Calculated properties

compound & space group & functional & remark & formation energy per atom [eV/atom] & expt. \\
\hline
InPSeZn & R3m & PBEsol & - & -0.43 & - \\
CrN$_5$VW$_3$ & R3m & MS0 & not the ground state; doubtful: it includes the strain energy of another functional's geometry & -0.22 & - \\
C6H8I4Hg2N2 & P-1 & optB88-vdW & doubtful: it includes the strain energy of another functional's geometry & -0.24 & - \\
Cd4Sn4Se7Te & Pmm2 & r2SCAN & doubtful: it includes the strain energy of another functional's geometry & -0.40 & - \\
Cs$_2$O$_4$Te & I4/mmm & SevenNet-0 (machine-learned potential) & doubtful: it relaxed to a cell whose proportions differ from the given one's by over 8% & -1.34 & - \\
Ag$_2$CdCs$_2$MgS$_4$ & C222 & r2SCAN & - & -1.04 & - \\
BeCs$_2$Si & Cmcm & LDA & doubtful: it includes the strain energy of another functional's geometry & 0.12 & - \\
Ni3AuSn2 & P63/mmc & MACE-MPA-0 (machine-learned potential) & - & -0.19 & - \\
Pt2Li3 & I4/mmm & PBEsol & - & -0.42 & - \\
AlReV$_2$ & P4$_2$/mmc & PET-OMat-S (machine-learned potential) & - & -0.27 & - \\
AlIn$_5$N$_4$Sb$_2$ & P3m1 & PET-OMAD-S (machine-learned potential) & - & -0.10 & - \\
Ni$_2$Si$_3$Ti & I4/mmm & MS1 & doubtful: it includes the strain energy of another functional's geometry & -0.45 & - \\
CsNa$_2$PSe$_4$ & I$\bar{4}$2m & HSE06 & - & -0.91 & - \\
PtS$_6$SnTi & P$\bar{3}$1c & optB86b-vdW & doubtful: it includes the strain energy of another functional's geometry & -0.77 & - \\
Ga$_3$TiW$_2$ & Cmmm & WC & doubtful: it includes the strain energy of another functional's geometry & -0.04 & - \\
AlO$_4$W & Immm & PBEsol & - & -2.41 & - \\
Au$_3$SnSr$_4$ & Pmm2 & r2SCAN & - & -0.77 & - \\
Cd$_2$LuPt & Cmcm & PET-OMat-S (machine-learned potential) & - & -0.62 & - \\
CdGeLi$_2$Se$_2$Te$_2$ & Fmm2 & SG4 & doubtful: it includes the strain energy of another functional's geometry & -0.54 & - \\
Cd$_6$SSe$_6$Sn & R3m & r2SCAN & - & -0.63 & - \\
Zn4SeSTe2 & Ama2 & PBEsol & - & -0.54 & - \\
AlCo$_2$Mn & P4/mmm & MACE-MPA-0 (machine-learned potential) & - & -0.34 & AlCo2Mn (alloy, Pm-3m): formation enthalpy -110.4 kJ/mol (298 K, high-temperature direct synthesis calorimetry) \\
PtTe$_4$V & P2/m & rev-vdW-DF2 & - & -0.28 & - \\
MoO$_4$Tl & Cmmm & HSE06 & doubtful: it includes the strain energy of another functional's geometry & -1.34 & - \\